Calculated properties

Te-I | PBE+D3(BJ) | shear modulus (Hill average): 23.76 GPa | Young's modulus (Hill average): 58.51 GPa | elastic constant C11: 54.51 GPa | elastic constant C12: 12.13 GPa | elastic constant C13: 33.27 GPa | elastic constant C33: 86.68 GPa; vs expt.: shear modulus = 16 GPa (trigonal), Young's modulus = 40 GPa (hexagonal), C11 = 32.7 GPa (trigonal, single crystal), C12 = 9.1 GPa (single crystal), C13 = 25.7 GPa (trigonal, single crystal, 298 K), C33 = 72.2 GPa (trigonal, single crystal)
tetragonal Al1 Cu1 Mn1 Zn1 [P4mm], +3.38% shear deformation between [100] and [001] | PET-OMat-S (machine-learned potential) | energy relative to the unstrained cell: 4.376 meV/atom | shear stress: 3.148 GPa
monoclinic Al1 N1 O4 [P2₁] | PBEsol | static dielectric constant: 6.3
ZrTiGeSi3 [C2], -1% biaxial strain in the (001) plane | PBE | lattice constant a: 4.977 Å | lattice constant b: 8.512 Å | lattice constant c: 5.085 Å | density: 5.227 g/cm³ | mean distance to the nearest neighbour: 2.627 Å | shortest distance from Ti to its first shell of neighbours: 2.653 Å
Pt3Zn3AlIn [Amm2] | MACE-MPA-0 (machine-learned potential) (remark: without LO-TO splitting) | highest zone-center phonon: 319 cm⁻¹
orthorhombic ordered W₀.₇₅Mo₀.₂₅O₃ [Pmm2], +2.4% axial strain in the [010] direction | PBE (remark: doubtful) | hole mass (harmonic mean over directions): 1.710 m_e
BiInSb2Te6 [R3m], at 0.5 GPa | LDA | density of states at the Fermi level: 0.030 states/eV per atom
Ti4SiN3 [P63/mmc] | PET-OMat-S (machine-learned potential) | shear modulus (Hill average): 127.5 GPa | Young's modulus (Hill average): 320.8 GPa | elastic constant C11: 368.7 GPa | elastic constant C12: 134.4 GPa | elastic constant C13: 154.1 GPa | elastic constant C33: 362.2 GPa
tetragonal As1 H1 Li4 [I4₁/a], -2.25% axial strain in the [001] direction | r2SCAN+D3(BJ)-ATM | energy relative to the unstrained cell: 1.579 meV/atom | uniaxial stress, positive in tension: -1.514 GPa
tetragonal C8 Hf5 Nb3 [P4/mmm], (100) in-plane biaxial strain of +1.5% | PBEsol | density of states within about 0.4 eV of the Fermi level: 0.253 states/eV per atom | mean in-plane stress, positive in tension: 8.599 GPa
As1 Cl1 In1 Lu1, 2D sheet | PBE+D3(BJ) | mean in-plane Young's modulus of the sheet: 54.69 N/m
NiO [P4/nmm] | LDA | volume: 9.5 Å³ per atom; vs expt.: NiO (Fm-3m): volume = 9.12 Å³/atom (diffraction)
orthorhombic ordered Sc₀.₇₅Al₀.₂₅N [Cmmm], +1% axial strain in the [001] direction | r²SCAN | energy relative to the unstrained cell: 1.308 meV/atom | uniaxial stress, positive in tension: 3.908 GPa
trigonal Al5 Cu1 [P-3m1] | MACE-MPA-0 (machine-learned potential) | lowest optical phonon at the zone centre (negative if imaginary): 13.39 cm⁻¹
anatase HfO₂ | r²SCAN | shear modulus (Hill average): 49.20 GPa | Young's modulus (Hill average): 136.2 GPa | energy relative to the Pca21 structure: 13.05 meV/atom | Poisson's ratio (Hill average): 0.384 | longitudinal speed of sound in a polycrystal: 5.601 km/s; vs expt.: HfO2 (P21/c): shear modulus = 109.2 GPa (powder, sonic resonance at room temperature); HfO2 (monoclinic, P21/c): Young's modulus = 240 GPa (298 K); HfO2 (phase not stated): Poisson's ratio = 0.2
trigonal ordered W₀.₃₇₅Mo₀.₆₂₅N [P-3m1], at 3 GPa | vdW-DF-C09 | volume: 9.9 Å³ per atom
CaSnCl4 [P4/nmm], at 1 GPa | rev-vdW-DF2 | change in volume: -4.184 %
Na4Sb3Br3 [Cm] | PET-OMAD-S (machine-learned potential) | volume: 30.1 Å³ per atom
tetragonal Al6 Co1 Rh1 Ru4 [P4mm] | r²SCAN | density of states within about 0.4 eV of the Fermi level: 0.496 states/eV per atom
Mo, at 9 GPa | PBE | volume: 15.3 Å³ per atom; vs expt.: Mo (Im-3m) at ambient pressure: volume = 15.59 Å³/atom (diffraction)
orthorhombic ordered Li₄Si₀.₅Ge₀.₅O₄ [Amm2], +0.5% axial strain in the [010] direction | PBE | electron effective mass: 0.65 electron masses
tetragonal ordered CsTlBr₀.₅Cl₂.₅ [I4mm], -1.2% axial strain in the [100] direction | PET-OMAD-S (machine-learned potential) | volume: 34.4 Å³ per atom
Ge2InSbTe5 [P-3m1], P-3m1 order with 33% unlike pairs | r2SCAN+rVV10 (remark: doubtful: it includes the strain energy of another functional's geometry) | formation energy: -0.14 eV per atom
monoclinic ordered In₀.₄Ga₀.₆N [C2] | PET-MAD-S 1.6+D3(BJ) (machine-learned potential) | volume: 12.8 Å³ per atom